Computed values

Calculations on Cs2PbCl6 (space group P-3m1, #164) with PET-OMat-S (machine-learned potential) yield a mean atomic volume of 35.6 Å3/atom. As measured, Cs2PbCl6 (Fm-3m) has a volume of 31.38 Å³/atom (diffraction).
With CHGNet 0.3.0 (machine-learned potential), we obtain for NaAgAl2S4 (space group I-4, #82) (-1% (001) biaxial strain) a mean atomic volume of 22.3 Å3/atom.
Calculations on InAl3As2Sb2 (space group Pm) with HSE06 yield a mean atomic volume of 27.3 Å3/atom.
Calculations on La4Se3SAt4 (space group Cm, #8) with rVV10 yield a mean atomic volume of 38.6 Å3/atom.
Calculations on Hg2Zn3S3Te2 (space group R3m, #160) with HSE06 yield a mean atomic volume of 25.8 Å3/atom.
With PET-MAD-S 1.6+D3(BJ) (machine-learned potential), we obtain for 1T-HfSe2 (space group P-3m1, #164) ([11-20] axis strained uniaxially by -1%) a mean atomic volume of 25.0 Å3/atom.
With PBEsol, we obtain for RbZnSbCl6 (space group P312, #149) a mean atomic volume of 30.7 Å3/atom.
With BLYP, we obtain for Ca2Ag (space group I4/mmm, #139) a mean atomic volume of 30.9 Å3/atom.
Calculations on InAl6P6As (space group R3m, #160) with PET-MAD-S 1.6 (machine-learned potential) yield a mean atomic volume of 21.6 Å3/atom.
With PBEsol, we obtain for YSbV2O8 (space group I-4m2, #119) a mean atomic volume of 13.3 Å3/atom.
Calculations on Mn2CoZn (space group P4mm, #99) (under 2.5 GPa) with HSE12s (remark: doubtful) yield a mean atomic volume of 15.7 Å3/atom.
Calculations on PdAuIn (space group Imma) with PET-OMat-S (machine-learned potential) yield a mean atomic volume of 21.5 Å3/atom.
Calculations on Li2RaGeSe4 (space group I-42m, #121) with rVV10 yield a mean atomic volume of 27.5 Å3/atom.
Calculations on InGa2P3 (space group Cmc2_1, #36) (-1.2% (100) biaxial strain) with GFN1-xTB (tight binding) yield a mean atomic volume of 23.1 Å3/atom.
With r2SCAN, we obtain for vacancy-ordered double perovskite Cs2SnBr6 (space group Fm-3m, #225) a mean atomic volume of 36.8 Å3/atom.
Calculations on Ga3NAs2 (space group P3m1, #156) (under 3 GPa) with r2SCAN yield a mean atomic volume of 18.2 Å3/atom.